Calculated properties

PBEsol gives hexagonal HgTe (mercury(II) telluride) (space group P63/mmc) (external pressure of 2 GPa) a mean atomic volume of 32 A^3/atom. Experimentally, HgTe (F-43m) at ambient pressure has a volume of 33.85 Å³/atom (diffraction).
PBEsol+DMFT gives Cr3Si-type triniobium aluminide a largest screened d-shell local moment in the paramagnetic phase of 0.195 Bohr magnetons, a largest unscreened (instantaneous) d-shell local moment of 1.744 Bohr magnetons and a quasiparticle mass renormalization of 1.135.
r2SCAN+D3(BJ) predicts that hexagonal SnSc3C2 (space group P63/mmc) has a DOS within ~0.4 eV of EF of 0.549 states/eV per atom.
PBEsol gives monoclinic K2RbFrCl4 (space group P2/m) a modulus of rigidity (Hill average) of 8.24 GPa, a Hill Young's modulus EH of 21.19 GPa, a median ħω of optical transitions of 10.04 eV, a Poisson's ratio (Hill) of 0.287 and an isotropic aggregate VP of 2.956 km s⁻¹.
r2SCAN predicts that double perovskite MoMnBa2O6 has a Poisson's ratio (Hill) of 0.286, an isotropic aggregate VP of 5.986 km s⁻¹, a polycrystalline transverse sound velocity of 3.279 km s⁻¹ and a Debye temperature (elastic) of 454.7 K.
CHGNet 0.3.0 (machine-learned potential) predicts that trigonal Sc2C (discandium carbide) (space group P-3m1) ((0001) biaxial strain, ε = -2.25%) has a mean atomic volume of 18 A^3/atom.
r2SCAN+D3(BJ)-ATM predicts that monoclinic C6H4Br2O2Se (space group Pc) (remark: doubtful) has an average electron effective mass of 1.02 m₀.
MACE-MPA-0 (machine-learned potential) gives trigonal Ga3B5N5P3 (space group P3m1) (remark: doubtful: it includes the strain energy of another functional's geometry) a formation energy per atom of 0.0 eV atom⁻¹.
r2SCAN predicts that SrMgZnSi2 (space group P42/mmc) has a B0 of 62 GPa.
HSE06 predicts that rhombohedral Ga6InP7 (space group R3m) has a calculated lowest direct bandgap of 2.042 eV.
HSE06+D3(BJ) predicts that C7H4NiO2S7 (space group C2/c) (at 2 GPa) has a mean atomic volume of 13 A^3/atom. In experiments on C7H4NiO2S7 (C2/c) at ambient pressure, the volume is 15.38 Å³/atom (diffraction).
evGW@r2SCAN gives Rb2TeO2F4 (space group I4/m) (-2.25% uniaxial strain along [100], other dimensions held) an optical absorption threshold at 10 per micron of 9.432 eV, a R(589 nm) of 2.967 %, a n at 589 nm of 1.416, an Im(ñ) at 589 nm of 0.000, a n at 193 nm of 1.476 and an Im(ñ) at 193 nm of 0.000.
TM predicts that tetragonal Ni2TiTa (space group P4/mmm) has a DOS within ~0.2 eV of EF of 1.366 states/eV per atom and an avg. Fermi velocity vF of 2.943 10⁵ m/s.
PBEsol predicts that CoPt3Ni3 (space group Imm2) has a DOS within ~0.2 eV of EF of 1.236 states/eV per atom, a near-EF spin polarization of -57.43 % and a max. atomic spin moment ms of 1.921 Bohr magnetons.
PBEsol gives hexagonal Rh3CaGe2 (space group P6/mmm) (under uniaxial strain of -1% in the [0001] direction) a calculated band gap of 0.0 eV.
LDA (VWN) predicts that tetragonal Pd2PtFeMn2 (space group P4mm) (under uniaxial strain of +1.5% in the [110] direction) (remark: not the ground state) has a DOS within ~0.2 eV of EF of 0.687 states/eV per atom, a near-EF spin polarization of -56.09 % and a max. atomic spin moment ms of 3.865 Bohr magnetons.